At the DFT (PBEsol) level, LiYSe2 [I41/amd] (on the lattice of LiYS2) shows a calculated E_gap of 1.0 eV.

At the HSE06 hybrid DFT level, BeZn₃Te₄ [P4̄3m, No. 215] (under biaxial strain of +1.5% in the (001) plane) shows a calculated E_gap of 2.6 eV.

At the r²SCAN+D4 level, CaBr₄ [P1̄, No. 2] shows a calculated E_gap of 2.2 eV.

At the r2SCAN meta-GGA level, Mg₂CdZnO₄ [R3̄m, No. 166] (under an applied pressure of 10 GPa) shows a calculated E_gap of 2.6 eV.

At the HSE06 hybrid DFT level, stannite-type Cu₂HgSnSe₄ (strained +1.5% in shear between [001] and [110]) shows a calculated E_gap of 0.3 eV. Measurements on unstrained Cu2HgSnSe4 (stannite, I-42m) find a band gap of 0.17 eV (300 K, direct).

According to DFT-LDA, Ga6P3As2Sb [Pmm2] has a calculated E_gap of 0.5 eV.

At the HSE06 hybrid DFT level, Hf₃AuCu₂ [P4/mmm, No. 123] shows a calculated E_gap of 0.0 eV.

According to HSE06 hybrid DFT, VPd [P4/mmm, No. 123] has a calculated E_gap of 0.0 eV.

According to HSE06 hybrid DFT, ordered Sr₀.₅Ca₀.₅S [R3̄m, No. 166] has a calculated E_gap of 3.4 eV.

According to HSE06 hybrid DFT, orthorhombic ruthenium diboride (strained +1.5% in shear between [001] and [100]) has a calculated E_gap of 0.0 eV. In experiments on unstrained RuB2 (Pmmn), the band gap is 0 eV (a metal, no gap).

According to N12-SX, YBrCl₂ [P1, No. 1] has a calculated E_gap of 5.6 eV.

At the MS1 level, V₂Co [I4/mcm, No. 140] shows a calculated E_gap of 0.0 eV.